PBE+D3(BJ) predicts that alpha-magnesium chloride (#166) has a total energy relative to the octahedrally coordinated 1T polytype of 0.070 meV atom⁻¹.
PET-OMat-S (machine-learned potential) predicts that monoclinic GaInSc2N4 (#11) ((001)-plane biaxial strain: -2.4%) has a ΔE vs. the undeformed cell of 17.95 meV atom⁻¹ and a ⟨σ_∥⟩ (tension positive) of -10.88 GPa.
SevenNet-0 (machine-learned potential) gives orthorhombic BiSeCl (bismuth selenochloride) (#62) (at 6 gigapascals) an atomic volume of 25.4 Å³ per atom.
PBE gives a 2D sheet of SbP (antimony phosphide) (remark: doubtful) an EA of 3.82 eV.
LDA gives trigonal Ga2Sn2S5 (#164) a formation energy per atom of -0.55 eV atom⁻¹.
PBE gives Si2GeO6 (C2) (+1.5% biaxial strain in the (001) plane) (remark: doubtful) a hole effective mass m_h* harmonically averaged over directions of 3.522 m_0.
PBE gives orthorhombic NbTaLi2O6 (#25) (shear strain of +2.4% between the [010] and [001] directions) an average nearest-neighbor distance of 1.937 Å, a smallest first-neighbour distance of niobium of 1.789 Å and a longest center-to-vertex distance in the Nb coordination polyhedron of 2.008 Å.
r2SCAN+rVV10 predicts that monoclinic NiPtTa2Si2 (#11) has a density of electronic states g(E) within roughly 0.4 eV on either side of the Fermi level of 0.412 states/eV per atom.
PBEsol gives monoclinic HgCdZn2Te4 (#8) a volumetric mass density of 6.431 g/cc, an average nearest-neighbor distance of 2.670 Å, a lattice parameter along the a axis of 14.68 Å, a lattice parameter b of 4.423 Å, a lattice parameter c of 7.701 Å and a conventional-cell β of 99.80 deg.
PBE gives monoclinic CrWB8 (#12) ((001)-plane biaxial strain: +2.4%) a longest center-to-vertex distance in the B coordination polyhedron of 2.337 Å and an out-of-plane strain normal to (001) of -0.969 %.
HSE06 predicts that cubic BiAlSr2O6 (#225) has a computed minimum direct band gap of 1.336 eV.
Measurements on ZnSe (P63mc) find a volume of 22.39 Å³/atom (diffraction). Stillinger-Weber (force field) gives 2H-zinc selenide an atomic volume of 22.8 Å³ per atom.